DFT results

According to PBEsol, face-centered cubic Co has a C12 of 196.0 GPa, a C44 of 160.3 GPa, a maximum spin magnetic moment on a single atom of 1.607 μB, a Voigt-Reuss-Hill Poisson ratio ν_VRH of 0.298, a polycrystalline longitudinal sound velocity of 6.445 km/s and a transverse sound velocity v_t of the polycrystalline aggregate of 3.459 km/s. Experiment gives it a C12 of 160 GPa (298 K), a C44 of 92 GPa (298 K) and a Poisson's ratio of 0.337 (β (fcc), 298 K). Experiment gives Co (P63/mmc) a transverse speed of sound of 3000 m/s. Experiment gives Co (cubic close-packed (fcc), nanocrystalline, Fm-3m) an ordered moment of 1.8 μB (film, 21.6 nm, for Co, 300 K, SQUID magnetometry). Experiment gives Co (hcp, P63/mmc) a longitudinal speed of sound of 5798 m/s (polycrystal).
At the PBE level, fcc Ni (initial space group Fmmm, No. 69) shows a C12 of 156.8 GPa, a C44 of 129.5 GPa, a maximum spin magnetic moment on a single atom of 0.669 μB, an E − E_fcc of 0.00 meV atom⁻¹, a Voigt-Reuss-Hill Poisson ratio ν_VRH of 0.292 and a polycrystalline longitudinal sound velocity of 6.000 km/s. Experimentally, it has a C12 of 152 GPa (fcc, single crystal), a C44 of 125 GPa (single crystal, 300 K), an ordered moment of 0.6 μB (for Ni, reduced to saturation at 0 K), a Poisson's ratio of 0.31 (293 K) and a longitudinal speed of sound of 5480 m/s.
At the LDA level, Fe (Im-3m) (remark: doubtful) shows a C12 of 200.0 GPa. In experiments on Fe (Im-3m), the C12 is 146.5 GPa (bcc, extrapolated to 0 K).